Calculated properties

## spinel MgFe2O4
r2SCAN results
volume per atom: 10.8 Å3/atom
experimental value: volume = 10.43 Å³/atom (diffraction)